When cinnabar (HgS) (biaxial ε∥ = -2.25%, (10-10) plane) is calculated with GW (G0W0 from PBE), the computed minimum direct energy gap is 1.892 eV. Measurements on unstrained HgS (cinnabar (alpha), P3121) find a band gap of 2.1 eV (direct). When NbInBa2O6 (Fm-3m) is calculated with HSEsol, the computed minimum direct energy gap is 5.206 eV. When MgIn2S4 (Fd-3m) is calculated with HSE06, the computed minimum direct energy gap is 2.793 eV. When PtZrSe4 (P2/c) (biaxial ε∥ = +1%, (100) plane) is calculated with r2SCAN, the computed minimum direct energy gap is 0.508 eV. We ran LDA on MgBaK2P2O8 (P-3m1) and found that its computed minimum direct energy gap is 5.491 eV. We ran HSE06@PBE on SnHfSr2O6 (P4/mmm) (at p = 5 GPa) and found that its computed minimum direct energy gap is 5.178 eV. When MoWS3Se (P3m1) (biaxial ε∥ = -1%, (0001) plane) is calculated with HSE06@PBE, the computed minimum direct energy gap is 1.972 eV. When In6P5As (C222) (biaxial ε∥ = -1.2%, (001) plane) is calculated with HSE06@PBE, the computed minimum direct energy gap is 1.067 eV. We ran PBE on a two-dimensional crystal of InS (uniaxially strained in-plane by -1.5%, normal to a shortest lattice vector) and found that its computed minimum direct energy gap is 1.845 eV. When Sn4S5Se3 (Pm) (Pm ordering, 54% unlike pairs) is calculated with PBE+D3(BJ), the computed minimum direct energy gap is 0.679 eV. Measurements on SnS1.25Se0.75 (alloy, P-3m1) find an optical gap of 1.71 eV (300 K, piezoreflectance). When epsilon-Bi2O3 is calculated with B3LYP, the computed minimum direct energy gap is 3.757 eV. Measurements on Bi2O3 (β, tetragonal, P-421c) find a band gap of 2.58 eV. When HfO2 (C2/m) is calculated with LDA, the computed minimum direct energy gap is 5.081 eV. When HfO2 (phase not stated) is measured, the smallest direct gap is 5.9 eV. When MgCdZn2S4 (Pm) (+3% biaxial strain in the (001) plane) is calculated with GLLB-SC, the computed minimum direct energy gap is 3.165 eV. When kyanite (Al2SiO5) is calculated with PBEsol+D3, the computed minimum direct energy gap is 5.746 eV. When it is measured, the band gap is 9.4 eV (kyanite, 300 K, normal-incidence specular reflectance). When Ti2CaBaO6 (P4/mmm) ([001] axis strained uniaxially by +1%) is calculated with PBEsol, the computed minimum direct energy gap is 1.872 eV. When ZrHfGe2O8 (I-4) is calculated with HSE06@PBE, the computed minimum direct energy gap is 6.230 eV.